GGA-PBE run on orthorhombic ZnIn2Te2Se2 (space group Fmm2, no. 42) (remark: doubtful: it includes the strain energy of another functional's geometry) finished: energy of formation = -0.48 eV/atom
HSE06@PBE run on orthorhombic tin(II) oxide (space group Pmn21, no. 31) finished: calculated smallest direct gap = 2.555 eV; vs measured: SnO (P4/nmm): smallest direct gap 2.27 eV
PET-MAD-S 1.6+D3(BJ) (machine-learned potential) run on Al6P4SbAs (space group Cm) finished: volume = 21.9 Å³/atom
PBE+U run on orthorhombic La4CuNiO8 (space group Cmmm, no. 65) (remark: doubtful) finished: volume = 14.6 Å³/atom
GGA-PBE run on trigonal MnTiSb2(11-20) (space group P-3m1, no. 164), 8.0 Å film finished: mean distance to the nearest neighbour = 2.710 Å, distance between the film's outermost nuclei = 6.343 Å, shortest distance between two atoms = 2.687 Å
DFT-LDA run on NaTiAsCl (space group R3m), (11-20) surface, 7.0 Å film finished: ionization energy = 3.38 eV
LAK run on rhombohedral RbYS2(11-20) (space group R-3m, no. 166), 6.1 Å film finished: calculated band gap = 2.24 eV; vs measured: RbYS2 (R-3m): optical gap 4.04 eV (at room temperature, from photoluminescence excitation spectra, on an Eu-doped single crystal)
PBE+D4 run on orthorhombic Be3CuO4 (space group Amm2, no. 38), substitutional Cl impurity at the O site (next to 4 Be), 1 in 16 finished: net spin moment of the cell = 2.943 μB, largest spin moment on one atom = 0.487 μB
MACE-MPA-0 (machine-learned potential) run on orthorhombic HfTi3N2 (space group Amm2, no. 38), substitutional O impurity at the N site (next to 1 Hf and 5 Ti), 1 in 8 finished: substitution energy = -1.68 eV
PET-OMAD-S+D3(BJ) (machine-learned potential) run on orthorhombic CdMgZn2Se2Te2 (space group Cmm2, no. 35) finished: bulk modulus = 52 GPa
GGA-PBE run on Zr10Al3Sb3 (space group P-62m) finished: lattice constant a = 8.381 Å, lattice constant c = 5.728 Å
r2SCAN+SOC run on monoclinic SrCaZr2Al8 (space group Cm, no. 8) finished: density of states within about 0.4 eV of the Fermi level = 0.440 states/eV per atom